Simulation summary

Q: What does GGA-PBE give for thortveitite-type manganese pyrophosphate (remark: of the electrons alone, at long wavelengths)?
A: The index of refraction is 1.85 and the n_max − n_min is 0.0543.
Measurements on it find a refractive index of 1.695 (at 589 nm).

Q: What does LDA give for rock-salt barium sulfide (remark: of the electrons alone, at long wavelengths)?
A: The index of refraction is 2.26 and the n_max − n_min is 0.000.
Experimentally, it has a refractive index of 2.155 (at 589 nm).